First-principles data

At the DFT-HSE06 level, 15R-zinc sulfide (+0.75% [0001] uniaxial strain) shows an a of 3.835 angstrom, a c lattice constant of 47.40 angstrom, a volumetric mass density of 4.019 g/cc, an average nearest-neighbour interatomic distance of 2.353 angstrom, a d_min(Zn–first shell) of 2.352 angstrom and a longest Zn bond length in the first coordination shell of 2.364 angstrom. Experimentally, unstrained ZnS (SiC-type polytype, c = 46.79 A, R3m) has a = 3.822, c = 46.79 Å. Experimentally, unstrained ZnS (phase not stated) has a density of 4.1 g/cm³.
At the sX-LDA level, PbSnO2 (Pmmn, no. 59) shows a strong-absorption onset (α = 10 μm⁻¹) of 0.830 eV, a reflectance R at λ = 589 nm of 19.55 %, an optical constant n at 589 nm of 2.390, an imaginary part of the refractive index at 589 nm of 0.624, an optical constant n at 193 nm of 1.682 and an imaginary part of the refractive index at 193 nm of 1.402.
According to DFT-PBEsol, FePd6Sb (P4/mmm) (+1.5% biaxial strain in the (001) plane) has a net spin moment of 0.57 μB/atom.
According to HSEsol, Pd2CuSn (P4/mmm, no. 123) has a calculated bandgap of 0.00 eV.
At the DFT-PBEsol level, PbCuO2 (Cmmm, no. 65) shows a calculated bandgap of 0.00 eV.
At the r2SCAN+rVV10 level, FeSi-type RuGe shows a strong-absorption onset (α = 10 μm⁻¹) of 0.783 eV, a reflectance R at λ = 589 nm of 53.55 %, an optical constant n at 589 nm of 5.121, an imaginary part of the refractive index at 589 nm of 2.576, an optical constant n at 193 nm of 2.560 and an imaginary part of the refractive index at 193 nm of 2.611.
At the SevenNet-0 (machine-learned potential) level, CsClF6 (R-3m, no. 166) (remark: without LO-TO splitting) shows a maximum zone-center phonon frequency (no LO-TO splitting) of 565 cm^-1.
At the PET-OMat-S (machine-learned potential) level, Nb4Pb3 (I4/mmm) shows a formation energy of 0.21 eV per atom.
At the DFT-PBEsol level, CsKCdPb (Ama2, no. 40) shows a lowest q = 0 optical phonon frequency ν_opt (minus sign if imaginary) of 33.37 cm^-1.
At the vdW-DF3-opt2 level, C7H9N (Fdd2) (at 0.5 GPa) shows an atomic volume of 8.5 A^3/atom. Experiment gives C7H9N (Fdd2) at ambient pressure a volume of 9.48 Å³/atom (120 K, diffraction).
At the revPBE0 level, beta-cristobalite silica (I-42d, no. 122) shows an atomic volume of 15.7 A^3/atom. In experiments on SiO2 (P3221), the volume is 12.54 Å³/atom (diffraction).
At the DFT-PBEsol level, lead-tin yellow type I (Pnma, no. 62) shows an atomic volume of 17.9 A^3/atom.
According to DFT-r2SCAN, Cd2ZnS3 (Cc, no. 9) has an atomic volume of 23.3 A^3/atom.
According to DFT-r2SCAN, Ga2InPAs2 (P3m1, no. 156) has an atomic volume of 23.7 A^3/atom.
At the DFT-PBEsol level, ScZnGaO4 (R3m) shows an atomic volume of 11.3 A^3/atom.
According to DFT-PBEsol, NaAg2GaCl6 (R3) (remark: without LO-TO splitting) has a maximum zone-center phonon frequency (no LO-TO splitting) of 286 cm^-1.
At the DFT-r2SCAN level, Mn2Ir5Rh5 (Pmmm, no. 47) (+4.5% shear deformation between [010] and [100]) shows a net spin moment of 0.37 μB/atom.
According to DFT-HSE06, Ti2RuNi2Si5 (I4mm, no. 107) (ordered I4mm structure with 56% unlike-atom pairs) (remark: doubtful: it includes the strain energy of another functional's geometry) has a formation energy of -0.47 eV per atom.
According to DFT-PBEsol, Sn3GeSe4 (P2/c, no. 13) has an atomic volume of 25.1 A^3/atom.
At the DFT-PBEsol level, Ni3AlZn2Ga (C2/m) (-1.6% biaxial strain in the (010) plane) shows an atomic volume of 12.7 A^3/atom.
At the PET-OMAD-S (machine-learned potential) level, TiSiSe (P4/nmm, no. 129) shows an isotropic shear modulus μ (Hill approximation) of 78.76 GPa, an E_Hill of 193.1 GPa, an elastic stiffness constant C11 of 219.5 GPa, an elastic stiffness constant C12 of 94.47 GPa, an elastic stiffness constant C13 of 74.51 GPa and an elastic stiffness constant C33 of 153.6 GPa.
At the DFT-r2SCAN level, Pb3GeS2SeTe (I4mm, no. 107) shows an atomic volume of 28.6 A^3/atom.
According to DFT-PBEsol, FeCo3Ni4 (Immm, no. 71) (at the lattice parameters of FePt3Ni4) has a calculated bandgap of 0.00 eV.
At the HISS level, yttrium(III) selenide (P-3m1, no. 164) (+1.5% shear deformation between [1-100] and [0001]) shows a strong-absorption onset (α = 10 μm⁻¹) of 3.045 eV, a reflectance R at λ = 589 nm of 25.61 %, an optical constant n at 589 nm of 3.049, an imaginary part of the refractive index at 589 nm of 0.000, an optical constant n at 193 nm of 2.229 and an imaginary part of the refractive index at 193 nm of 2.122.
According to PBEsol+DMFT, ScNiNS (P4/mmm, no. 123) has a highest long-lived on-site d-electron moment in the paramagnetic (PM) phase of 0.218 μ_B, a max. d-shell μ_inst of 1.083 μ_B and a quasiparticle mass renormalization of 1.540.
According to DFT-r2SCAN, full-Heusler MnCo2Si (-1.2% (001) biaxial strain) has a DOS within ~0.2 eV of EF of 0.275 states/eV per atom, an average Fermi velocity of 5.743 10⁵ m/s, a spin polarisation near the Fermi level of 99.36 %, a largest local magnetic moment (spin contribution) of 3.135 μ_B, an E_strained − E_unstrained of 3.598 meV atom⁻¹ and an average in-plane stress (tensile positive) of -4.408 GPa. Experiment gives unstrained MnCo2Si (Heusler, Fm-3m) an ordered moment of 3.57 μB (for Mn).
At the DFT-PBEsol level, Mg2NiO4 (Cmmm) (on the lattice of Mg2PdO4) shows a calculated min. direct gap of 1.051 eV.
At the EAM (force field) level, PtPdCu3 (Imm2, no. 44) shows a lowest q = 0 optical phonon frequency ν_opt (minus sign if imaginary) of 61.37 cm^-1.
According to r2SCAN+SOC, MgAg2SnSe4 (I-4) has an atomic volume of 27.4 A^3/atom.
According to DFT (LDA), ReTe2 (P63/mmc) has a DOS within ~0.2 eV of EF of 0.805 states/eV per atom.
According to DFT-PBEsol, Hf2Mn3Fe (R-3m, no. 166) (+0.75% (10-10) biaxial strain) has an atomic volume of 13.7 A^3/atom.
According to DFT-HSE06, potassium oxide (Pnma, no. 62) has a calculated min. direct gap of 3.685 eV.